Calculated properties

compound & space group & case & method & remark & result & measured \\
\hline
Ta6VC7 & Immm & - & PET-OMAD-S (machine-learned potential) & without LO-TO splitting & highest optical phonon frequency at Γ 723 cm⁻¹ & - \\
Re$_{4}$SeTe$_{7}$ & #156 & - & DFT (r2SCAN) & - & density of electronic states g(E) within roughly 0.4 eV on either side of the Fermi level 0.499 states/eV per atom; spin polarisation in the vicinity of the Fermi level 44.65 %; largest on-site spin moment 0.981 Bohr magnetons & - \\
NaMgF3 & Pnma & +3% uniaxial strain along [100] & PBE+D3 & - & electron band mass 0.53 m0 & - \\
orthorhombic Na$_2$CoGeO$_4$ & Pmn2$_1$ & FM ordering & WC & - & largest on-site spin moment 2.319 Bohr magnetons & Na2CoGeO4 (phase not stated): ordered moment = 3 μB (for Co, 1.2 K) \\
β-BiI & C2/m & (100) plane strained biaxially by +2.4% & r²SCAN+D3(BJ) & - & cell volume per atom 42.0 Å3/atom & unstrained BiI (C2/m): volume = 39.78 Å³/atom (diffraction) \\
trigonal InGa$_3$Se$_2$S$_2$ & P3m1 & (0001) plane strained biaxially by -0.75% & PBE+D4 & - & cell volume per atom 23.7 Å3/atom & - \\
cubic Cu$_3$Mg$_3$P$_4$ & P-43m & - & DFT (PBEsol) & - & density of electronic states g(E) within roughly 0.2 eV on either side of the Fermi level 0.515 states/eV per atom & - \\
Na3As-type Li$_3$P & - & (0001) plane strained biaxially by +2% & DFT (r2SCAN) & - & calculated smallest direct gap 2.568 eV & - \\
LiDyPd4 & F-43m & -1.5% biaxial strain in the (001) plane & DFT (PBEsol) & - & cell volume per atom 16.9 Å3/atom & - \\
tetragonal LiLaSb$_2$O$_7$ & I-4m2 & - & DFT (PBEsol) & doubtful: the gap is so narrow that the bands may be inverted & harmonic average of the effective mass of holes over crystal directions 4.089 m0 & - \\
trigonal TaNbC & P3m1 & - & MACE-MPA-0 (machine-learned potential) & - & formation energy -0.58 eV atom⁻¹ & - \\
trigonal In$_2$Ga$_2$Se$_3$Te & P3m1 & (0001) plane strained biaxially by -4.5% & PBE+D3(BJ) & - & perpendicular strain ε$_⊥$ along the (0001) normal 2.997 % & - \\
trigonal Ga$_3$Al$_3$As$_5$Sb & P3m1 & (0001) plane strained biaxially by +2% & PET-OMat-S (machine-learned potential) & without LO-TO splitting & highest optical phonon frequency at Γ 357 cm⁻¹ & - \\
rhombohedral InSe & R3m & (0001)-plane biaxial strain: +1.5%, cell clamped out of plane & CHGNet 0.3.0+D3(BJ) (machine-learned potential) & - & E$_{strained}$ − E$_{unstrained}$ 2.567 meV per atom; average in-plane normal stress (+ tensile, − compressive) 0.786 GPa & - \\
orthorhombic Pb$_2$HfTiO$_6$ & Amm2 & - & DFT (PBEsol) & - & ρ$_{calc}$ 9.186 g/cc; average nearest-neighbor distance ⟨d$_{NN}$⟩ 2.036 Å; a-axis lattice constant 4.017 Å; lattice parameter b 7.986 Å; average Hf-site bond length (6 nearest neighbors) 2.078 Å & - \\
monoclinic Ca$_6$AuMg & C2/m & - & DFT (PBE) & - & formation energy -0.17 eV atom⁻¹ & - \\
rhombohedral Sb$_2$Te$_3$ & R-3m & - & r²SCAN+rVV10 & - & cell volume per atom 33.0 Å3/atom & volume = 31.24 Å³/atom (diffraction) \\
tetragonal Co$_2$NiAl & I4/mmm & - & DFT (PBEsol) & - & formation energy -0.25 eV atom⁻¹ & - \\
hexagonal AlBP$_2$ & P-6m2 & - & PBE+D3(BJ) & - & cell volume per atom 14.5 Å3/atom & - \\
orthorhombic MnCoF$_4$ & Cmmm & -0.8% axial strain in the [100] direction & DFT (PBEsol) & - & a-axis lattice constant 6.653 Å; lattice parameter b 6.704 Å; c-axis lattice parameter 3.225 Å; ρ$_{calc}$ 4.384 g/cc; average nearest-neighbor distance ⟨d$_{NN}$⟩ 2.024 Å; shortest F–neighbor distance in the first coordination shell 1.985 Å & - \\
MnP-type FeAs & - & (010) plane strained biaxially by +2.4% & DFT (LDA) & doubtful & density of electronic states g(E) within roughly 0.2 eV on either side of the Fermi level 0.365 states/eV per atom & - \\
tetragonal ordered Hf$_{0.75}$Zr$_{0.25}$O$_2$ & P-4m2 & (100) plane strained biaxially by +1.6% & AM05 & - & harmonic average of the effective mass of holes over crystal directions 1.162 m0 & - \\
rhombohedral Li$_4$Ag$_2$ZnSn & R3m & - & MACE-MPA-0 (machine-learned potential) & without LO-TO splitting & highest optical phonon frequency at Γ 342 cm⁻¹ & - \\
monoclinic GaVAs$_2$I$_2$ & Cm & - & PBE+D3(BJ) & - & density of electronic states g(E) within roughly 0.2 eV on either side of the Fermi level 0.418 states/eV per atom; spin polarisation in the vicinity of the Fermi level 28.68 %; largest on-site spin moment 0.736 Bohr magnetons & - \\
Bi2InGaO6 & P-6m2 & at 6 GPa & DFT (LDA) & - & electron band mass 0.37 m0 & - \\
rhombohedral LiAgTa$_2$O$_6$ & R3 & (0001) plane strained biaxially by -1% & DFT (PBEsol) & - & perpendicular strain ε$_⊥$ along the (0001) normal 0.827 % & - \\
monoclinic Zn$_2$Si$_2$Se$_3$Te$_3$ & Cm & - & r²SCAN+D3(BJ) & - & density of electronic states g(E) within roughly 0.2 eV on either side of the Fermi level 0.250 states/eV per atom & - \\
Ag3Cu3Al2 & Pm & - & DFT (PBEsol) & - & cell volume per atom 14.2 Å3/atom & - \\
cubic Li$_2$CuP & Fm-3m & - & PET-MAD-S 1.6 (machine-learned potential) & - & cell volume per atom 12.2 Å3/atom & Li2CuP (P-3m1): volume = 13.68 Å³/atom (diffraction) \\
tetragonal Zn$_2$Cd$_2$O$_3$S & P4/mmm & - & LDA (VWN) & doubtful & density of electronic states g(E) within roughly 0.2 eV on either side of the Fermi level 0.117 states/eV per atom & - \\
rhombohedral CsGeI$_3$ & R3m & (11-20) plane strained biaxially by +1% & DFT (PBEsol) & - & electron band mass 0.22 m0 & - \\
rhombohedral Mg$_2$NCl & R-3m & [11-20], [1-100] shear strain component = +1.5% & DFT (PBEsol) & - & E$_{strained}$ − E$_{unstrained}$ 0.832 meV per atom; shear stress 1.285 GPa & - \\